{"compound": "cubic perovskite SrTiO3", "method": "DFT-HSE06", "remark": "without LO-TO splitting", "highest zone-center phonon frequency [cm-1]": 536, "expt.": "highest zone-centre phonon = 546 cm⁻¹ (cubic perovskite, earlier experimental reports)"}
{"compound": "magnesium beryllium selenide (MgBe2Se3)", "space_group": "No. 36", "method": "DFT-HSE06", "calculated band gap [eV]": 4.4}
{"compound": "In3AsSe3", "space_group": "No. 8", "method": "perturbation theory (r2SCAN)", "electronic permittivity, as AMSET was given it": 8.0}
{"compound": "copper gallium sulfide (CuGa5S8)", "space_group": "No. 111", "method": "DFT-r2SCAN", "net magnetic moment [μB/atom]": 0.0}
{"compound": "CdZn3Se4", "space_group": "P-43m", "method": "DFT-HSE06", "calculated band gap [eV]": 2.0, "expt.": "CdZn3Se4 (alloy, F-43m): band gap = 2.46 eV (film, 15 K, photoluminescence)"}
{"compound": "(111) beta-WB surface", "method": "r2SCAN+rVV10", "surface energy [J/m2]": 2.7}
{"compound": "(10-11) NaSbTe2 surface", "space_group": "No. 166", "method": "r2SCAN+rVV10", "surface energy [J/m2]": 0.4}
{"compound": "nickel titanium sulfide (NiTi3S6)", "space_group": "No. 148", "method": "DFT-r2SCAN", "net magnetic moment [μB/atom]": 0.0}
{"compound": "V3Si2O8", "space_group": "No. 64", "method": "r2SCAN+U+rVV10", "largest atomic moment [μB]": 1.93, "magnetisation [T]": 0.00, "lead of parallel spins over the best other order [meV per magnetic atom]": -97}
{"compound": "Cu2BeGeS4", "space_group": "No. 121", "method": "DFT-r2SCAN", "volume [Å³/atom]": 17}
{"compound": "Cu2CdSiS4", "space_group": "I-42m", "method": "DFT-r2SCAN", "formation energy [eV/atom]": -0.6}
{"compound": "HfTiSb", "space_group": "Pnma", "method": "DFT-r2SCAN", "shear modulus [GPa]": 60, "Young's modulus [GPa]": 155}
{"compound": "Y2CSe", "space_group": "P63/mmc", "method": "DFT-r2SCAN", "bulk modulus [GPa]": 104}
{"compound": "tin telluride (Sn2Te5)", "space_group": "No. 166", "method": "DFT-r2SCAN", "shear modulus [GPa]": 16, "Young's modulus [GPa]": 44}
{"compound": "magnesium osmium fluoride (MgOsF6)", "space_group": "No. 148", "method": "Meep, on r2SCAN with the gap of HSE06", "wire-grid extinction ratio at 248 nm [dB]": 0.1, "wire-grid transmittance at 248 nm [%]": 98}
{"compound": "pyrochlore Gd2Zr2O7", "method": "r2SCANh", "formation energy [eV/atom]": -3.8}
{"compound": "chromium boride (CrB)", "space_group": "No. 63", "method": "DFT-r2SCAN", "share of sunlight that a flat surface absorbs [%]": 39, "transmittance of daylight through a film 10 nm thick [%]": 28.1, "plasmonic quality −ε1/ε2 at 555 nm": 0.04, "reflectance at 555 nm [%]": 51}
{"compound": "BaTeO3", "space_group": "No. 11", "method": "DFT-r2SCAN", "electronic permittivity by r2SCAN": 3.72}
{"compound": "Ce2Co3Ga5 intermetallic", "space_group": "No. 72", "system": "(101) surface plane", "method": "DFT-r2SCAN", "work function [eV]": 3.6}
{"compound": "ordered Hg0.2Cd0.8", "space_group": "No. 139", "method": "DFT-r2SCAN", "bulk modulus [GPa]": 51}
{"compound": "ScAlCO", "space_group": "No. 186", "method": "DFT-HSE06", "lattice thermal conductivity in its best direction at 300 K by the Boltzmann equation in HSE06 [W/(m K)]": 28.51}
{"compound": "AlSiCN", "space_group": "P3m1", "method": "DFT-r2SCAN", "formation energy [eV/atom]": -0.9}
{"compound": "Tl2Te3O7", "space_group": "No. 2", "system": "gap: HSE06, wavelength: 193, period: 100, width: 30, height: 150", "method": "an index that was given by hand", "remark": "with an index that was given by hand", "wire-grid extinction ratio at 193 nm [dB]": 31.5, "wire-grid transmittance at 193 nm [%]": 30, "film's refractive index n at 193 nm": 2.01, "film's extinction coefficient k at 193 nm": 1.12}
{"compound": "barium copper germanide (BaCu2Ge)", "space_group": "No. 59", "method": "phonons alone in PBEsol, at 300 K", "mean free path of electrons at 300 K [nm]": 10.2}
{"compound": "chalcopyrite BeSiAs2", "method": "HSEsol", "electronic permittivity": 9.33, "lowest optical vibration at Γ [cm⁻¹]": 125, "highest vibration at Γ, with the longitudinal shift [cm⁻¹]": 575}
{"compound": "skippenite (Bi2TeSe2)", "space_group": "R-3m", "method": "HSE06 with spin-orbit coupling", "calculated band gap [eV]": 0.2, "expt.": "Bi2TeSe2 (alloy, R-3m): band gap = 0.25 eV (ARPES at 10-80 K)"}
{"compound": "manganese tungsten oxide (Mn3WO6)", "space_group": "No. 148", "system": "(21-34) surface plane", "method": "r2SCAN+U", "surface energy [J/m2]": 1.0}
{"compound": "Sc2InAl2", "space_group": "Cmmm", "method": "DFT-r2SCAN", "share of the positive part of the expansion at 300 K that modes with a negative Grüneisen parameter cancel, by r2SCAN [%]": 0.00, "mean linear thermal expansion at 300 K in the full quasi-harmonic approximation by r2SCAN [10⁻⁶/K]": 13.0}
{"compound": "Ca2ZnP2", "space_group": "Cmc21", "method": "r2SCAN+rVV10", "bulk modulus [GPa]": 60}
{"compound": "manganese cobalt germanide (MnCoGe)", "space_group": "No. 186", "system": "temperature: 600", "method": "Boltzmann equation in PET-OMat, on a structure that the potential relaxed and DFT didn't", "remark": "without scattering by electrons or spins; metallic, and in good metals electrons carry most of the heat; the lattice part leaves out scattering by electrons, so may be too high", "mean lattice thermal conductivity at 600 K by the Boltzmann equation in a learned potential [W/(m K)]": 2.61, "lattice thermal conductivity in its best direction at 600 K by the Boltzmann equation in a learned potential [W/(m K)]": 2.74, "lattice thermal conductivity in its worst direction at 600 K by the Boltzmann equation in a learned potential [W/(m K)]": 2.35, "ratio of the best direction's lattice thermal conductivity to the worst's at 600 K by the Boltzmann equation in a learned potential": 1.17, "mean lattice thermal conductivity with one isotope of each element at 600 K by the Boltzmann equation in a learned potential [W/(m K)]": 2.63, "lattice thermal conductivity along a at 600 K by the Boltzmann equation in a learned potential [W/(m K)]": 2.74}
{"compound": "cesium tin arsenide (Cs2SnAs2)", "space_group": "No. 72", "method": "DFT-HSE06", "calculated band gap [eV]": 1.7}
{"compound": "Fe5Ni7 intermetallic", "space_group": "No. 123", "method": "DFT-r2SCAN", "bulk modulus [GPa]": 201}